SnP (I4mm), (110) top surface, current in that plane and perpendicular to [1-11], single crystal with fully diffuse surfaces by r2SCAN + a Boltzmann size-effect model (remark: not checked against measurements; its bulk resistivity comes from a calculation that missed its lab check) → square-wire resistivity at 295 K and 5 nm linewidth 107 μΩ cm, square-wire resistivity at 295 K and 10 nm linewidth 66.7 μΩ cm, square-wire resistivity at 295 K and 20 nm linewidth 46.0 μΩ cm
aniline adsorbed on chlorinated monoclinic HfO2(-111), with 2.3 terminal Cl and 6.9 bridging Cl per nm², not dissociated, surface concentration 0.76E14 cm-2 by r2SCAN+rVV10 (remark: not checked against measurements) → Ead (negative values indicate attraction to the surface) -0.66 eV
reaction in water with reactants H₃PO₄ and Si(OH)(OSiH₃)₂(NHSiH₃) and products Si(OH)(OSiH₃)(NHSiH₃)(OP(O)(OH)₂) and SiH₃(OH), un-ionized molecules at 1 M in pure water, without explicit solvation by LC-ωPBE-D3(BJ)/SMD//B3LYP-D4 (remark: checked against only a few measurements) → ΔG at 25 °C 6.2 kJ/mol
α-cristobalite SiO2(101) with 4.9 single silanols per nm², reaction O-H* + Ru(EtCp)(dmpd) → O-Ru(EtCp)* + Hdmpd (first ligand exchange; dmpd = 2,4-dimethylpentadienyl), 1.63 nm² cell by ωB97M-V//r2SCAN+rVV10 (remark: not checked against measurements) → E_ads of the unreacted molecule (negative = bound) -1.05 eV, reaction energy from separated reactants to separated products 1.39 eV, energy change from the separated reactants to the separated products, at the energetically preferred site found 0.86 eV, reaction energy from separated reactants to adsorbed products, before desorption -0.54 eV, desorption energy of the gas-phase product 1.93 eV
a free-standing (112) film of 8 cation layers cut from tetragonal (P42/nmc) Hf0.5Zr0.5O2, indexed on a 3.6 × 3.6 × 5.2 Å cell, Hf and Zr in alternate planes, with 3 HF taken up on each face per 37 Å² cell by PBEsol on r2SCAN+rVV10 geometries (remark: not checked against measurements) → energy of the uncleaved crystal above the bulk monoclinic phase (space group P21/c) 106.6 meV per cation
a single P adatom on Ni(111) by r2SCAN+rVV10 (remark: not checked against measurements) → Ead, free-atom reference (negative for exothermic adsorption) -5.101 eV
beta-silicon nitride (P6₃/m, no. 176), Arᵢ defect, chemical potentials referenced to the elemental phases by HSE06 (remark: a lower state may be missing; not checked against measurements) → midgap formation energy 3.66 eV, ground-state defect charge for EF − EV = Eg/2 0.00 e, E_f(q = 0, EF = E_VBM) 3.66 eV
amorphous WO₃ with 4.1 OH/nm² (model of the native oxide on W), reaction RuO4 → RuO4 (which only trades O with the surface, and is left with no bond to it), 1.46 nm² of surface per supercell by r2SCAN+rVV10 (remark: a product has no bond to the surface, and might desorb; one patch of a glass that a learned potential made) → Ru–O bond length of the newly formed bond in the product 1.69 Å, O–W bond length of the newly formed bond in the product 1.70 Å
otherwise H-terminated Si(110), cell's unreacted Si-H bonds (8, held in place) around the step SiH2Cl2(g) → SiH2Cl* + Cl* (at two bonded surface atoms (bare Si and bare Si)), computational cell 1.3 nm² in area by PBEsol Born charges (remark: not checked against measurements; rough, from few k-points) → pre-reaction IR intensity summed over their stretching modes, with the field perpendicular to the surface 60 km/mol
oxygen vacancy in amorphous In–Ga–Zn–O (In:Ga:Zn = 1:3:6), realization no. 2 of the 154-atom cell by HISS (remark: a learned potential made the glass; not checked against measurements; corrected for the glass's own relaxation) → +2/0 transition level depth below the conduction band edge, from the global-minimum site of each charge state -0.04 eV
Li₂AgPb (F4̄3m, no. 216) by r²SCAN → lattice parameter a 6.692 Å [observed: a = 6.678 Å (Li2EX series)]
gas-phase reaction TiCl(NMe2)3 → TiCl(NMe2)2 + NMe2 by a collision-limit estimate on ωB97M(2)//PBE0-D3(BJ) (remark: not checked against measurements) → common logarithm of an upper bound on the high-pressure-limit rate constant in s⁻¹ at 200 °C -17.5, common logarithm of an upper bound on the high-pressure-limit rate constant in s⁻¹ at 300 °C -10.8, common logarithm of an upper bound on the high-pressure-limit rate constant in s⁻¹ at 400 °C -6.2
gas-phase reaction ZnH → Zn + H by PBE0-D3(BJ) → bond dissociation enthalpy, ΔH_298 93.3 kJ/mol, entropy change of the reaction at 298 K and 1 bar 72 J/(mol K)
gas-phase reaction VOCl3 + NH3 → VOCl2(NH2) + HCl by r2SCAN-D4//PBE0-D3(BJ) (remark: not checked against measurements) → reaction enthalpy ΔHr at T = 298 K 31.5 kJ/mol
the gas-phase dissociation SiH3OO → O2 + SiH3, parent molecule: silylperoxyl radical by PBE0-D3(BJ)//ωB97X-D3(BJ) (remark: not checked against measurements) → BDE(0 K) 1.86 eV
Σ33 (225)[1-10] symmetric tilt grain boundary in bcc Mo by r²SCAN (remark: this method missed its lab check) → grain boundary energy 1.783 J m⁻², area-normalised excess volume 0.23 Å
amorphous 1:1:4 indium-gallium-zinc oxide, O atom (bonded to 1 Ga and 2 Zn; 3.56 Å from the defect) at interstitial H (charge +1; as a hydroxyl; nearest metals Ga at 2.4 Å, Zn at 2.6 Å, In at 2.6 Å, Ga at 3.1 Å and Ga at 3.5 Å) by r²SCAN (remark: such values missed their lab check; a learned potential made the glass) → ¹⁷O C_Q 5.15 MHz, quadrupolar asymmetry parameter ηQ 0.55
Σ13 (510)[001] symmetric tilt grain boundary in CsCl-type IrAl by PBEsol (remark: not checked against measurements) → grain boundary energy 1.258 J m⁻²
H-covered Si₀.₅Ge₀.₅(100)(2×1) (two H per dimer, one on each atom), recoil ejection of GeH from the surface, kick 25° from the outward normal at a random open azimuth to the group GeH as a whole, which has 2 Ge-Ge and 1 Ge-Si bonds to the surface and whose Ge lies 1.45 Å below the highest atom, 1.22 nm² cell at 0 K, one trajectory after a recoil of 8.49 eV by r2SCAN molecular dynamics → GeH kinetic energy perpendicular to the surface at 12.76 fs 6.11 eV, GeH kinetic energy perpendicular to the surface at 25.32 fs 4.49 eV, GeH kinetic energy perpendicular to the surface at 42.85 fs 2.78 eV, GeH kinetic energy perpendicular to the surface at 62.13 fs 1.85 eV, GeH kinetic energy perpendicular to the surface at 87.62 fs 1.17 eV, GeH kinetic energy perpendicular to the surface at 119.79 fs 0.79 eV
dissociative electron attachment to gas-phase Rh(CO)(PF₃) producing Rh(CO)⁻ and PF₃ by r2SCAN-D4//ωB97X-D3(BJ) (remark: not checked against measurements) → thermodynamic threshold (T = 0 K) 0.42 eV
HfO2/SiO2 on Si(001) (model 2), Si atom (bonded to 4 Si at 2.35 to 2.38 Å; 1.7 Å into the Si from the Si/SiO2 interface at the channel's lower face) in a stack by r2SCAN ΔSCF on HSE06 geometries (remark: atoms' shifts narrowly missed their lab check; one small model of the interface; the frozen core made Si's shifts 12% too large in test molecules) → Si 2p CLS vs. mean BE inside the Si -0.15 eV
Pca2_1 ZrO₂(111) ferroelectric capacitor with Rh(111) electrodes under short-circuit boundary conditions, 6 cation planes thick, fcc Rh strained to fit the film, abrupt single-domain model, polarization counted from cubic fluorite, planes counted from the interface that the polarization points away from by r2SCAN+rVV10 (remark: not checked against measurements) → electronic density of states D(EF) in cation layer 1 0.052 per eV per cation, electronic density of states D(EF) in cation layer 2 0.0029 per eV per cation, electronic density of states D(EF) in cation layer 3 0.00015 per eV per cation, electronic density of states D(EF) in cation layer 4 0.00021 per eV per cation, electronic density of states D(EF) in cation layer 5 0.0037 per eV per cation, electronic density of states D(EF) in cation layer 6 0.069 per eV per cation
gaseous GaBr3(SMe2), name: tribromo(dimethyl sulfide)gallium by ωB97M-V without VV10//ωB97X-D3(BJ) → permanent dipole moment 6.17 D
ethylenediamine-assisted hydrolysis of the Si–O bond in Si(OH)₃-OSi(OH)₃ (SiO₂ cluster model) in aqueous solution, explicit solvation by 3 further H2O, 1 mol dm⁻³ etchant, associative mechanism as an alternative to the lowest route found by r2SCAN-D4/SMD//B3LYP-D4 (remark: this method missed its lab check) → effective activation Gibbs energy at 25 °C (maximum rise above the lowest preceding minimum, reactants included) 50.9 kJ/mol